DFT results

Sr5Sb3O12 (space group P-1, No. 2) / PBE / distance from strontium to the furthest atom in its first coordination sphere 3.098 Å
WTaS2Se2, isolated sheet, under an in-plane biaxial strain of +1% / PW91 (remark: doubtful) / work function Φ 5.75 eV
MoSe2, isolated sheet, under an in-plane biaxial strain of -0.5% / MACE-MPA-0+D3(BJ) (machine-learned potential) / lowest optical phonon frequency at Γ (imaginary shown as negative) 155.4 cm-1
CrF2 (space group P21/c), +1.2% biaxial strain in the (100) plane / PBEsol+U / magnetic moment 1.33 Bohr magnetons per atom
c-BP / PBEsol (remark: without LO-TO splitting) / ω_max(Γ) 810 cm-1; vs experiment: highest zone-centre phonon = 794 cm⁻¹ (zinc blende, 300 K, Raman scattering)
SnHfO4 (space group P-4m2, No. 115) / HSE06 / calculated bandgap 3.37 eV
BaSi (space group Cmcm, No. 63) / PBE / lowest optical phonon frequency at Γ (imaginary shown as negative) 73.85 cm-1
Ti2CaSrO6 (space group Cmcm, No. 63), (001)-plane biaxial strain: +2% / CHGNet 0.3.0+D3(BJ) (machine-learned potential) / V/N 11.9 Å³ per atom
LaSi2TaO8 (space group I-4m2, No. 119) / PBEsol / formation energy -2.87 eV per atom
AlGaScN3 (space group P3m1, No. 156) / PBE (remark: without LO-TO splitting) / ω_max(Γ) 685 cm-1
AlSb, (111)-plane biaxial strain: +3% / PBEsol / effective mass of electrons 0.16 m₀; vs experiment: unstrained AlSb (F-43m): electron mass = 0.29 m_e (conductivity, X minima)
InSc4YN6 (space group C2/m, No. 12) / MACE-MPA-0+D3(BJ) (machine-learned potential) / V/N 11.9 Å³ per atom
mu-Fe7Nb6 (space group R-3m, No. 166), (0001)-plane biaxial strain: -1% / PBE / length of lattice vector a 4.818 Å / c 26.84 Å / crystal density 8.754 g/cc / mean nearest-neighbor separation 2.555 Å / shortest Fe–neighbor distance in the first coordination shell 2.406 Å / distance from iron to the furthest atom in its first coordination sphere 2.887 Å
CaSrPI (space group P4/mmm, No. 123) / PBEsol / near-Fermi-level density of states (DOS, window half-width ≈ 0.2 eV) 0.142 states/eV per atom / shear modulus (VRH average) 23.59 GPa / polycrystalline Young's modulus (Hill) 59.02 GPa / stiffness matrix element C11 61.92 GPa / stiffness matrix element C12 34.05 GPa / stiffness matrix element C13 10.73 GPa
rock salt FeN / PBE (remark: not the ground state) / crystal density 6.927 g/cc / mean nearest-neighbor separation 2.031 Å / length of lattice vector a 4.061 Å / mean distance d_avg of the 6 nearest atoms from the Fe site 2.031 Å
Zr2N2O (space group I4/mmm) / SevenNet-l3i5 (machine-learned potential) / shear modulus (VRH average) 31.87 GPa / polycrystalline Young's modulus (Hill) 88.97 GPa / Voigt-Reuss-Hill Poisson ratio ν_VRH 0.396 / speed of sound (longitudinal, polycrystalline) 6.704 km s⁻¹ / shear sound speed (polycrystalline) 2.786 km s⁻¹ / Debye temperature from elastic wave velocities 356.0 K
CuCoFe (space group P3m1, No. 156), in the FeCoPt lattice / WC / magnetic moment 1.39 Bohr magnetons per atom
NbSbI (space group P-6m2, No. 187) / rev-vdW-DF2 / V/N 25.5 Å³ per atom
Zr2PbBaO6 (space group Amm2, No. 38) / PBE / calculated bandgap 3.43 eV
Hf3N2 (space group R3m, No. 160), (0001)-plane biaxial strain: -0.75% / MACE-MPA-0 (machine-learned potential) / V/N 13.7 Å³ per atom
BiHgO2 (space group C2/m, No. 12) / PBE+D3(BJ) / minimum Bi–neighbor distance d_min 2.212 Å
TaW7N8 (space group Fmm2) / PBE / near-Fermi-level density of states (DOS, window half-width ≈ 0.4 eV) 0.474 states/eV per atom
hcp La (space group P6_3/mmc, No. 194), (0001)-plane biaxial strain: -1.6% / LDA / V/N 31.8 Å³ per atom; vs experiment: unstrained La (Fm-3m): volume = 37.30 Å³/atom (diffraction)
ScInSTe2, isolated sheet, under an in-plane biaxial strain of +2% / PBEsol / mean nearest-neighbor separation 2.759 Å / geometric thickness (center to center of the outermost atoms) 6.375 Å / shortest Te–neighbor distance in the first coordination shell 2.824 Å / distance from tellurium to the furthest atom in its first coordination sphere 3.114 Å
ScLa3Ge3 (space group P-6m2, No. 187), P = 3 GPa / LDA / ΔV/V0 -4.410 %
NiCo2RuSi8 (space group Cm, No. 8) / PBEsol / near-Fermi-level density of states (DOS, window half-width ≈ 0.4 eV) 0.347 states/eV per atom
InScY6N8 (space group C2/m, No. 12), uniaxially strained by +2.4% along [001], zero transverse strain / LDA / calculated lowest direct bandgap 0.613 eV
NbRuBa2O6 (space group P4/mmm, No. 123), uniaxially strained by +3% along [110], zero transverse strain / LDA / near-Fermi-level density of states (DOS, window half-width ≈ 0.2 eV) 0.423 states/eV per atom / spin polarization near EF -7.09 % / largest local magnetic moment (spin contribution) 0.437 μ_B
Ga2In4PAs5 (space group P3m1, No. 156), P = 4.5 GPa / PBEsol / length of lattice vector a 4.090 Å / c 20.11 Å / crystal density 5.724 g/cc / mean nearest-neighbor separation 2.474 Å / shortest Ga–neighbor distance in the first coordination shell 2.314 Å / distance from gallium to the furthest atom in its first coordination sphere 2.469 Å
MgCdZn2S4 (space group P3m1), +1% biaxial strain in the (0001) plane / PBEsol / calculated bandgap 1.78 eV
FeNbTe3 (space group P21/m), spins alternating (010) planes / vdW-DF-cx / magnetic moment 0.00 Bohr magnetons per atom
Mg2FeClBr5 (space group P3m1) / rVV10 / formation energy -1.46 eV per atom